First-principles data

We ran rMS-RPBEl on CaSn₂Se₃ (space group Immm, orthorhombic) and found that its volume per atom is 27.8 A^3/atom.
Experimentally, Ga2S3 (Cc) has a volume of 21.34 Å³/atom (294 K, diffraction). We ran r2SCAN on Ga₂S₃ (space group Imm2, orthorhombic) and found that its volume per atom is 21.9 A^3/atom.